First-principles data

r2SCAN+rVV10 run on TlAm2I6 (P-31m) finished: total DOS at the Fermi energy calculated with SOC = 1.27 per eV per atom
r2SCAN+rVV10 run on C2H14N2Nd2O16S4 (P21/c) finished: V/N = 10 Å³ per atom; vs measured: volume 10.31 Å³/atom (293 K, diffraction)
r²SCAN run on RbYW2O8 (C2/c) finished: shortest W–O bond length = 1.78 Å, shortest Y–O bond length = 2.28 Å, shortest Rb–O bond length = 2.86 Å
r²SCAN run on ThSiH (Cmcm) finished: per-atom electron population of the occupied H(1s) states = 1.0, mean energy of the filled hydrogen 1s states measured from the Fermi level = -5.38 eV
r²SCAN run on Ga3Sn(BO3)4 (R32) finished: shortest B–O bond length = 1.37 Å, shortest Ga–O bond length = 1.94 Å, shortest Sn–O bond length = 2.33 Å
r²SCAN run on Th5Pb3 (P63/mcm) finished: mean Bader basin volume V_Bader of Th = 30.5 Å³, mean Bader basin volume V_Bader of Pb = 35.0 Å³
r²SCAN run on Y3Au2In9 (Immm) finished: ε2 at 3 eV excluding the intraband (Drude) term = 17, ε2 at 5 eV excluding the intraband (Drude) term = 4.9
r²SCAN run on ScFeSi (I4/mmm) finished: ε2 at 0.5 eV excluding the intraband (Drude) term = 57, ε2 at 0.75 eV excluding the intraband (Drude) term = 37, ε2 at 1 eV excluding the intraband (Drude) term = 28, ε2 at 1.25 eV excluding the intraband (Drude) term = 27, ε2 at 1.5 eV excluding the intraband (Drude) term = 23, ε2 at 2 eV excluding the intraband (Drude) term = 15
r²SCAN run on Y6As2TeS3 (C2/m) finished: ε2 at 0.5 eV excluding the intraband (Drude) term = 71, ε2 at 0.75 eV excluding the intraband (Drude) term = 25, ε2 at 1 eV excluding the intraband (Drude) term = 9.1, ε2 at 1.25 eV excluding the intraband (Drude) term = 6.2, ε2 at 1.5 eV excluding the intraband (Drude) term = 3.9, ε2 at 2 eV excluding the intraband (Drude) term = 2.6
r2SCAN+U shifted to the HSE06 gap run on LaAcCr2O8 (I-4m2) finished: n(E ⊥ c) at 589 nm = 2.03, refractive index at 589 nm for light polarized along c = 2.16
r²SCAN run on La2Ni3GaSi4 (P-4m2) finished: second-order elastic constant C11 = 213 GPa, second-order elastic constant C12 = 61.7 GPa, second-order elastic constant C13 = 93.5 GPa, second-order elastic constant C33 = 188 GPa, second-order elastic constant C44 = 86.7 GPa, second-order elastic constant C66 = 56.0 GPa
r²SCAN run on FePd8Ag2 (C2/m) finished: per-atom electron population of the occupied Fe(3d) states = 6.3, mean energy of the filled iron 3d states measured from the Fermi level = -4.14 eV, per-atom electron population of the occupied Pd(4d) states = 9.4, mean energy of the filled palladium 4d states measured from the Fermi level = -2.50 eV, per-atom electron population of the occupied Ag(4d) states = 9.8, mean energy of the filled silver 4d states measured from the Fermi level = -4.33 eV